DFT results

Compound, Symmetry, Case, expt., Theory, Mean atomic volume [Å³ per atom]
tetragonal NiCu₄, #87, -1.2% biaxial strain parallel to (001), -, PBEsol, 11
trigonal beryllium selenide (BeSe), #164, -, -, optB86b-vdW, 18
triclinic KVOBr₃Cl, #1, -0.75% biaxial strain parallel to (001), -, r2SCAN, 27
orthorhombic ruthenium (Ru), #42, -, Ru (P63/mmc): volume = 13.57 Å³/atom (diffraction), EAM (force field), 13